DFT results

Crystal & Space group & Method & Remark & Result & measured \\
\hline
Mn2CrO4 & C2/c & DFT-r2SCAN & - & largest atomic moment 3.91 μB; magnetisation 0.00 T; lead of parallel spins over the best other order -63 meV per magnetic atom & Mn2CrO4 (spinel): saturation moment per atom = 0.154 μB \\
Nd2N & R-3m & rev-vdW-DF2 & 4f moments left out; the magnetic order is undecided & largest atomic moment 0.07 μB; magnetisation 0.11 T; size of the spin polarisation at Fermi level 16 % & - \\
Li11FeW7O28 & Cm & r2SCAN+U & - & largest atomic moment 3.98 μB; magnetisation 0.00 T; lead of parallel spins over the best other order -2 meV per magnetic atom & - \\
CeNi & Cmcm & DFT-r2SCAN & - & largest atomic moment 0.73 μB; magnetisation 0.25 T; size of the spin polarisation at Fermi level 57 %; lead of parallel spins over the best other order 5 meV per magnetic atom & - \\
Mg3Cr2Si3O12 & Ia-3d & DFT-r2SCAN & - & largest atomic moment 2.42 μB; magnetisation 0.00 T; lead of parallel spins over the best other order -1 meV per magnetic atom & - \\
RuTaO4 & Cmmm & DFT-r2SCAN & the magnetic order is undecided & largest atomic moment 0.67 μB; magnetisation 0.18 T; size of the spin polarisation at Fermi level 80 %; lead of parallel spins over the best other order 1 meV per magnetic atom & - \\
MgFeGe & P4/nmm & revTPSS & - & largest atomic moment 2.01 μB; magnetisation 0.49 T; size of the spin polarisation at Fermi level 29 %; lead of parallel spins over the best other order 19 meV per magnetic atom & - \\
Mg6FeO8 & Fm-3m & DFT-r2SCAN & - & largest atomic moment 3.18 μB; magnetisation 0.32 T; lead of parallel spins over the best other order 8 meV per magnetic atom & - \\
Bi5Ru2O12 & C2/m & DFT-r2SCAN & - & largest atomic moment 1.25 μB; magnetisation 0.00 T; lead of parallel spins over the best other order -75 meV per magnetic atom & - \\
FeTa3S6 & P6_322 & r2SCAN+rVV10 & - & largest atomic moment 3.19 μB; magnetisation 0.00 T; size of the spin polarisation at Fermi level 0.00 %; lead of parallel spins over the best other order -148 meV per magnetic atom & - \\
BaSrNiWO6 & F-43m & r2SCAN+U & - & largest atomic moment 1.72 μB; magnetisation 0.00 T; lead of parallel spins over the best other order -13 meV per magnetic atom & - \\
V4O5(PO4)2 & P1 & r2SCAN+U & - & largest atomic moment 0.82 μB; magnetisation 0.23 T; lead of parallel spins over the best other order 2 meV per magnetic atom & - \\
Ca2Fe2N3 & C2/m & DFT-r2SCAN & - & largest atomic moment 2.84 μB; magnetisation 0.00 T; lead of parallel spins over the best other order -519 meV per magnetic atom & - \\
molybdenum(III) fluoride & R-3c & r2SCAN+U & - & largest atomic moment 1.75 μB; magnetisation 0.00 T; lead of parallel spins over the best other order -12 meV per magnetic atom & ordered moment = 3 μB (rhombohedral VF3 type, for Mo, approximate, neutron diffraction) \\
manganese mononitride & R3m & DFT-HSE06 & - & largest atomic moment 3.31 μB; magnetisation 0.00 T; lead of parallel spins over the best other order -58 meV per magnetic atom & MnN (theta-MnN, tetragonally distorted NaCl type, I4/mmm): ordered moment = 3.3 μB (for Mn, 300 K, neutron powder diffraction) \\
ZnV2O4 & I41/a & r2SCAN+U & - & largest atomic moment 1.50 μB; magnetisation 0.00 T; lead of parallel spins over the best other order -27 meV per magnetic atom & ZnV2O4 (Fd-3m): ordered moment = 0.65 μB (for V, in the slightly tetragonal phase below 51 K, at 1.8 K, by neutron diffraction, on a powder) \\